| Formula | Space group | System | Functional | Result | lab value |
|---|---|---|---|---|---|
| α-trisilicon tetranitride | P31c, No. 159 | -1.2% isotropic strain within the (0001) plane | r²SCAN | average high-frequency dielectric constant 4.015 | unstrained Si3N4 (amorphous): electronic permittivity 4.2 |
| GaAl5Sb6 | P3m1, No. 156 | - | LDA | computed band gap 0.8 eV | - |
| ZrO2 (zirconium(IV) oxide) | P4_2/nmc, No. 137 | - | GGA-PBE | cell volume per atom 12 Å³/atom | volume 11.16 Å³/atom (diffraction) |
| MgCuAl4O8 | F-43m, No. 216 | - | GGA-PBE | magnetic moment per atom 0.1 Bohr magnetons per atom | - |
| Sr2H2ClBr | P4mm, No. 99 | under 8 GPa | PBE+D2 | computed direct gap Eg,dir 3.276 eV | - |
| In3GaPSb3 | Pmm2 | - | GGA-PBEsol | bulk modulus B0 50 GPa | - |
| ScAlO3 (scandium orthoaluminate) | R3c, No. 161 | +3.6% strain along [11-20], no Poisson relaxation | GGA-PBE | directionally averaged hole effective mass (harmonic mean) 1.028 m₀; E(ε) − E(0) 13.51 meV per atom; σ (uniaxial, tension positive) 12.10 GPa | - |
| FeNiB | Cm, No. 8 | - | r²SCAN | DOS within ~0.4 eV of EF 0.528 states/eV per atom; spin polarisation in the vicinity of the Fermi level -45.72 %; maximum spin magnetic moment on a single atom 2.603 μB | - |
| CoPdNi2Ge4 | Pm | - | PET-OMat-S (machine-learned potential) | cell volume per atom 14 Å³/atom | - |
| Ti2AuCuSi4 | P-4m2, No. 115 | - | optB86b-vdW | DOS within ~0.2 eV of EF 0.461 states/eV per atom | - |
| CeCoSi | P4/nmm | - | GGA-PBEsol | DOS within ~0.2 eV of EF 1.615 states/eV per atom; spin polarisation in the vicinity of the Fermi level 76.66 %; maximum spin magnetic moment on a single atom 0.612 μB | - |
| LaAlPb | I4_1md, No. 109 | lattice parameters set to LaAlGe values | rev-vdW-DF2 | computed band gap 0.0 eV | - |
| HfZrO4 (hafnium zirconate) | Pc, No. 7 | under 7.5 GPa | GGA-PBEsol | computed direct gap Eg,dir 4.176 eV | - |
| Na2Cd3Se4 | P-43m | - | GGA-PBEsol | bulk modulus B0 36 GPa | - |
| WMo3S8 | Pmm2, No. 25 | +1% isotropic strain within the (010) plane | HSE06@PBE | computed band gap 1.2 eV | - |
| Lu4Ti3O12 | R-3, No. 148 | (0001) plane strained biaxially by -3%, remaining dimensions unchanged | optB88-vdW | computed band gap 3.2 eV | - |